## Cd$_{2}$ZnF$_{6}$ in Immm, No. 71, P = 6 GPa
GGA-PBE results
calculated lowest direct bandgap: 3.403 eV

## tetragonal SrTiO3 in I4/mcm
PBEsol0 results
calculated lowest direct bandgap: 4.072 eV
lab value: band gap = 3.2 eV (single crystal, 4.2 K, spectroscopic ellipsometry)